First-principles data

monoclinic CdZn3S3Te in Cm, no. 8, N on the S site (NS) (site 3 of 3), 1 out of 12 by r2SCAN+D3(BJ) -> substitution energy E_sub 2.85 eV
Mo2CoNi2Si4 in P-3m1 by optPBE-vdW -> calculated bandgap energy 0.00 eV
rhombohedral RbInS2 in R-3m, no. 166 by GGA-PBEsol -> atomic volume 24.8 Å3/atom [measured: RbInS2 (C2/c): volume 29.33 Å³/atom (diffraction)]
rhombohedral CaLaAsSe(11-20) surface in R3m, no. 160, 12.8 Å slab by HSE -> CBM depth below vacuum 2.91 eV
orthorhombic La3NbO7 in Pnma, no. 62, Sr on the La site (SrLa) (6-fold site), 1 out of 12 by HSE (remark: doubtful) -> total magnetic moment per cell 1 μ_B
triclinic Ga4Al2PSb4As in P1, no. 1 by GGA-PBEsol -> direction-averaged hole mass mh (harmonic mean) 0.116 m0, mixing enthalpy with respect to R3 Ga4Al2PAs5 and R3 Ga4Al2PSb5 0.881 meV per atom
rhombohedral TiW in R3, no. 146, Ta on the W site (TaW) (12-fold site), 1 out of 16 by r2SCAN+SOC -> DOS near EF (about ±0.4 eV) 0.953 states/eV per atom
tetragonal MnIr3 in I4/mmm, no. 139, neutral interstitial N (N_i), supercell size: 32 atoms by HSE -> total magnetic moment per cell 0.742 μ_B, largest atomic spin magnetic moment 4.026 μ_B